Simulation summary

Calculations on tetragonal CsKV2F8 (No. 129) with PBE+U yield a heat of formation of -3.23 eV per atom.

With PBEsol, we obtain for trigonal Sn2PbSeTe2 (No. 156) (remark: doubtful: the gap is so narrow that the bands may be crossed or inverted) a calculated bandgap energy of 0.06 eV.

With r2SCAN, we obtain for a sheet of Hf3Zr2S10 (+1% uniaxial strain along a shortest lattice vector) (remark: doubtful) a me* of 0.56 m₀.

With PBEsol, we obtain for LaMn4Al8 (I4/mmm) a calculated bandgap energy of 0.00 eV.

Calculations on hexagonal FeSi (iron monosilicide) (No. 191) with r2SCAN (remark: doubtful) yield an atomic volume of 12.9 Å3/atom.

With MACE-MPA-0 (machine-learned potential), we obtain for hexagonal V3Cu3Sn2 (No. 187) a Hill-averaged shear modulus GH of 43.83 GPa, a Hill Young's modulus EH of 116.2 GPa, a C11 of 170.3 GPa, a C12 of 96.41 GPa, a C13 of 66.20 GPa and a C33 of 202.9 GPa.

Calculations on PbTiCSn (P3m1) with rev-vdW-DF2 yield an atomic volume of 21.4 Å3/atom.

With HSE06, we obtain for a 2D sheet of WS2 (tungsten disulphide) (+3% equibiaxial in-plane strain) a valence band maximum below the vacuum level of 6.02 eV.

Calculations on Mn3IrN (P-4m2) with HSE06 yield a total magnetic moment per atom of 0.00 μB/atom.

Calculations on B32 sodium thallide (ε_biax = +1% in the (110) plane) with PBE yield an atomic volume of 28.8 Å3/atom. In the lab, unstrained NaTl (Fd-3m) shows a volume of 26.19 Å³/atom (diffraction).

Calculations on trigonal Mg2Hg3Zn3S8 (No. 156) with GLLB-SC yield a calculated bandgap energy of 1.25 eV.

With PET-MAD-S 1.6 (machine-learned potential), we obtain for trigonal Ga5InN6 (No. 156) an atomic volume of 12.0 Å3/atom.

With PET-OMat-S+D3(BJ) (machine-learned potential), we obtain for trigonal In2GaSb3 (No. 156) a Hill-averaged shear modulus GH of 19.46 GPa, a Hill Young's modulus EH of 50.89 GPa, a C11 of 74.05 GPa, a C12 of 32.46 GPa, a C13 of 25.73 GPa and a C33 of 81.52 GPa.

Calculations on Ga3ScO6 (R32) with r2SCAN yield an atomic volume of 10.2 Å3/atom.

With LAK, we obtain for cubic Li2CuGe (No. 216) an atomic volume of 13.3 Å3/atom.

With GFN1-xTB (tight binding), we obtain for NbW2MoSe8 (P3m1) (-2.4% biaxial strain in the (0001) plane) a mean density of states in a window of roughly ±0.4 eV centred on EF of 0.317 states/eV per atom, a total energy per atom referenced to zero strain of 11.59 meV/atom and an average in-plane stress (σxx + σyy)/2 (tensile > 0) of -4.256 GPa.

With PBE0@PBE, we obtain for monoclinic HgZnS2 (No. 8) (+1.5% biaxial strain in (010), no Poisson relaxation) a calculated min. direct gap of 1.989 eV.

Calculations on B3 beryllium selenide with PBEsol yield an atomic volume of 16.9 Å3/atom.

With MACE-MPA-0 (machine-learned potential), we obtain for HfTaNbC3 (P3m1) a Hill-averaged shear modulus GH of 208.6 GPa, a Hill Young's modulus EH of 517.1 GPa, a C11 of 593.5 GPa, a C12 of 181.7 GPa, a C13 of 209.6 GPa and a C33 of 590.8 GPa.

Calculations on monoclinic PtPd3Ge2Si2 (No. 6) (+4.5% shear, axes [010] and [001]) with revTPSS yield a mean density of states in a window of roughly ±0.2 eV centred on EF of 0.260 states/eV per atom.

With HSE06@PBE, we obtain for HfZrO4 (I41/a) a calculated bandgap energy of 6.26 eV.

Calculations on TiSi (Cmmm) (+2% uniaxial strain along [100]) with rSCAN yield a mean density of states in a window of roughly ±0.2 eV centred on EF of 0.506 states/eV per atom.

Calculations on monoclinic Hf2Sn2Se3S5 (No. 8) (+1.5% shear, axes [010] and [100]) with optB88-vdW yield a total energy per atom referenced to zero strain of 0.519 meV/atom and a stress in shear of 0.453 GPa.

Calculations on a 2D sheet of GeSe (germanium monoselenide) (at the lattice parameters of GeS) with revPBE yield a me* of 0.20 m₀.